First-principles data

Q: What does HSE06+D3(BJ)-ATM give for TiSi2O6 (space group C2) (+2% equibiaxial strain in (100))?
A: The calculated energy band gap is 6.04 eV.

Task: estimate the AM05 result for TaMo2 (space group I4/mmm).
Answer: N(E) within ~0.2 eV of E_F 0.421 states/eV per atom

Task: estimate the DFT-PBEsol result for SnCdTe2 (space group R-3m) (shear strain of +3.38% between the [0001] and [11-20] directions).
Answer: calculated energy band gap 0.00 eV

Task: estimate the MS2 result for a nanosheet of Sc2SeTe2.
Answer: EA 4.68 eV

Q: What does MACE-MPA-0 (machine-learned potential) give for CuNi4GaSe8 (space group F-43m) (remark: without LO-TO splitting)?
A: The ω_max(Γ) is 235 1/cm.

Task: estimate the PBE+D3(BJ) result for NiClI (space group R3m) (remark: doubtful: the gap is so narrow that the bands may be crossed or inverted).
Answer: calculated energy band gap 0.03 eV

Task: estimate the PET-OMat-S (machine-learned potential) result for Pt2PdNiGe4 (space group Pm).
Answer: formation energy from the elements -0.42 eV/atom

Task: estimate the DFT-PBEsol result for molybdenum mononitride (space group P6_3/mmc) (+1.6% equibiaxial strain in (0001)).
Answer: cell length a 2.878 Å, c-axis lattice parameter 11.20 Å, crystallographic density D_x 9.096 g/cm3, average nearest-neighbour interatomic distance 2.159 Å, minimum first-shell distance around N 2.145 Å and maximum distance from N to its first-shell neighbors 2.201 Å
Measurements on unstrained MoN (hexagonal) find a density of 9.2 g/cm³ (298 K).

Q: What does SevenNet-0 (machine-learned potential) give for GaAlBAs3 (space group P3m1) (+1.6% biaxial strain in the (0001) plane)?
A: The lowest zone-center optical phonon frequency (negative if imaginary) is 61.78 1/cm.

Task: estimate the HSE03 result for Y2ScAlN4 (space group R3m).
Answer: calculated smallest direct gap 1.985 eV

Q: What does DFT-PBE give for Al4Sb3As (space group P-43m)?
A: The elastic stiffness coefficient c44 is 38.90 GPa.

Q: What does vdW-DF2 give for ReMoO6 (space group P4mm)?
A: The formation energy from the elements is -2.07 eV/atom.

Q: What does DFT (LDA) give for iron(III) tantalate (space group P2/c)?
A: The magnetic moment per atom is 0.83 μB per atom.

Task: estimate the DFT-PBE result for ordered CoGe0.25Si0.75 (space group R3).
Answer: cell length a 6.336 Å, c-axis lattice parameter 7.818 Å, crystallographic density D_x 7.197 g/cm3, average nearest-neighbour interatomic distance 2.338 Å, minimum first-shell distance around Si 2.326 Å and maximum distance from Si to its first-shell neighbors 2.805 Å

Task: estimate the DFT-PBEsol result for PdAg3Cu2Sn2 (space group Pm) (+1% biaxial strain in the (100) plane, other dimensions held).
Answer: average nearest-neighbour interatomic distance 2.760 Å, minimum first-shell distance around Pd 2.705 Å and maximum distance from Pd to its first-shell neighbors 3.063 Å

Q: What does MACE-MPA-0 (machine-learned potential) give for Ga5AlP6 (space group Cm) (+1.5% equibiaxial strain in (001))?
A: The strain energy per atom is 4.139 meV per atom and the mean biaxial stress (tension positive) is 2.082 GPa.

Task: estimate the DFT-r2SCAN result for GST (space group Cm).
Answer: V/N 31.8 Å^3/atom

Q: What does PW91 give for CoRh2CuAl8 (space group Cmmm) (remark: doubtful: it includes the strain energy of another functional's geometry)?
A: The formation energy from the elements is -0.48 eV/atom.

Q: What does MACE-MPA-0 (machine-learned potential) give for LiMg6InO8 (space group P4/mmm)?
A: The V/N is 10.1 Å^3/atom.

Task: estimate the DFT (LDA) result for titanium monosilicide (space group Cmmm) ([100] axis strained uniaxially by -2%).
Answer: N(E) within ~0.2 eV of E_F 0.538 states/eV per atom, strain energy per atom 2.590 meV per atom and uniaxial stress σ (positive in tension) -2.882 GPa

Task: estimate the DFT (LDA) result for zirconium monosulfide (space group P4/nmm) (-1.5% equibiaxial strain in (001)).
Answer: out-of-plane strain ε_⊥ for the (001) orientation 1.011 %

Task: estimate the DFT-r2SCAN result for CuAuO2 (space group P-3m1).
Answer: N(E) within ~0.2 eV of E_F 0.913 states/eV per atom and mean carrier speed at the Fermi energy 2.179 10⁵ m/s

Q: What does DFT-PBE give for Cd2Sc2InGaO8 (space group C2/m)?
A: The effective mass of electrons is 0.25 m_e.

Task: estimate the DFT-PBE result for MgCu2O3 (space group Imm2).
Answer: crystallographic density D_x 4.650 g/cm3, average nearest-neighbour interatomic distance 1.971 Å, cell length a 3.345 Å, lattice parameter b 9.954 Å, c-axis lattice parameter 4.276 Å and Cu-site bond length averaged over the 4 nearest neighbours 1.976 Å

Q: What does DFT-HSE06 give for ordered PbS0.5Se0.5 (space group P4/nmm)?
A: The calculated smallest direct gap is 0.841 eV.
In experiments on PbS0.5Se0.5 (alloy, Fm-3m), the band gap is 0.33 eV (300 K).

Task: estimate the PBE+D3(BJ) result for thortveitite-type calcium pyroarsenate.
Answer: effective mass of electrons 0.55 m_e

Q: What does DFT-PBE give for a sheet of Ga4Te2SeS (+2% uniaxial strain along a shortest lattice vector) (remark: doubtful)?
A: The ionization energy is 5.57 eV.

Q: What does MACE-MPA-0 (machine-learned potential) give for hafnium germanate (space group P-42_1m) (-1.2% equibiaxial strain in (001))?
A: The V/N is 10.9 Å^3/atom.
In experiments on unstrained HfGeO4 (I41/a), the volume is 10.34 Å³/atom (diffraction).

Task: estimate the DFT-PBEsol result for Cu2InAlO4 (space group P-6m2) (at 2 GPa) (remark: doubtful: the differences between the cells may be largely numerical noise or rounding).
Answer: effective mass of electrons 0.63 m_e

Q: What does PET-OMat-S (machine-learned potential) give for InGaAsSb (space group R3m) (under 4 GPa pressure)?
A: The lowest zone-center optical phonon frequency (negative if imaginary) is 33.35 1/cm.

Task: estimate the DFT (LDA) result for Sr3ZrHfTiO9 (space group Amm2) (under 10 GPa pressure).
Answer: hole conductivity effective mass (directional harmonic mean) 1.312 m_e

Q: What does PET-OMat-S (machine-learned potential) give for KRbInNaCl6 (space group F-43m)?
A: The lowest zone-center optical phonon frequency (negative if imaginary) is -57.38 1/cm.